Within HSEsol, KCu2NbS4 (potassium copper niobium sulfide) (P-42m) is found to have an average volume per atom of 28 Å³ per atom. Al2CrSe4 (I-4) was studied in DFT-r2SCAN, where its largest site-resolved magnetic moment equals 3.51 Bohr magnetons, its magnetic polarization J equals 0.26 T and its energy gain of the FM state over the most stable alternative spin configuration equals 0.0 meV per magnetic atom. Within r²SCAN+U, Mg2Mn5O12 (magnesium manganese oxide) (P2/m) (remark: the magnetic order is undecided) is found to have a total magnetic moment per atom of 0.8 μB/atom. Within r²SCAN+U+rVV10, MgInBr3 (magnesium indium bromide) (C2/m) (without spin polarization) is found to have an average volume per atom of 29 Å³ per atom. In experiments on MgInBr3 (Pnma), the volume is 28.69 Å³/atom (diffraction).